{"formula": "LuMo6S8", "sg": "R-3", "case": "-1.2% biaxial strain in the (0001) plane", "xc": "PET-OMat-S (machine-learned potential)", "energy relative to the unstrained cell [meV/atom]": 2.101, "mean in-plane stress, positive in tension [GPa]": -1.595}
{"formula": "alpha-quartz germanium oxide", "case": "(0001) biaxial strain, ε = +1.2%", "xc": "HSE06@PBE", "computed band gap [eV]": 5.25, "experimental value": "unstrained GeO2 (hexagonal, quartz type, P3121): band gap = 6.6 eV"}
{"formula": "cubic elpasolite CrCs2F6K", "xc": "PBE+U", "magnetic moment [μB per atom]": 0.30}
{"formula": "AuF5Li4", "sg": "R-3m", "xc": "DFT-PBE", "hole mass (harmonic mean over directions) [m_e]": 0.887}
{"formula": "Ba2O9SrZr3", "sg": "P-3m1", "xc": "rigid-ion Morse (force field)", "remark": "without LO-TO splitting", "highest zone-center phonon [cm⁻¹]": 930}
{"formula": "manganese(II) telluride", "sg": "Cmc21", "xc": "vdW-DF2", "magnetic moment [μB per atom]": 0.00}
{"formula": "AgAuPd6Sn4", "sg": "P-3m1", "xc": "DFT-r2SCAN", "remark": "doubtful", "density of states within about 0.4 eV of the Fermi level [states/eV per atom]": 0.319}
{"formula": "NbSe8Ti2W", "sg": "P3m1", "case": "at a pressure of 6 GPa", "xc": "DFT-PBE", "density of states within about 0.4 eV of the Fermi level [states/eV per atom]": 0.423}
{"formula": "stannous oxide", "sg": "Pmn21", "xc": "LAK", "hole mass (harmonic mean over directions) [m_e]": 0.735}
{"formula": "Al2Ru", "sg": "I4/mmm", "case": "(001) biaxial strain, ε = +0.5%", "xc": "optB88-vdW", "volume [Å³ per atom]": 14.4}
{"formula": "Ga4InN5", "sg": "R3m", "xc": "optB88-vdW", "computed band gap [eV]": 0.63, "experimental value": "Ga4InN5 (alloy, P63mc): band gap = 2.66 eV (film, 45 nm, band-edge photoluminescence peak)"}
{"formula": "Ga4AlPAs4", "sg": "Cm", "case": "+1.5% biaxial strain in the (001) plane", "xc": "DFT-PBEsol", "volume [Å³ per atom]": 22.6}
{"formula": "TaSi5C5Sn", "sg": "P3", "case": "+3% uniaxial strain along [11-20], other dimensions held", "xc": "DFT-PBEsol", "density of states within about 0.4 eV of the Fermi level [states/eV per atom]": 0.224}
{"formula": "Al3GaN2As2", "sg": "Fmm2", "case": "+1.5% shear strain between [001] and [010]", "xc": "PET-OMat-S (machine-learned potential)", "energy relative to the unstrained cell [meV/atom]": 0.782, "shear stress [GPa]": 0.964}
{"formula": "Al2CaHfO6", "sg": "R32", "xc": "HSE06@PBE", "computed band gap [eV]": 5.82}
{"formula": "Ge3Si5", "sg": "Cmm2", "case": "at a pressure of 2 GPa", "xc": "GFN1-xTB (tight binding)", "remark": "without LO-TO splitting", "highest zone-center phonon [cm⁻¹]": 455}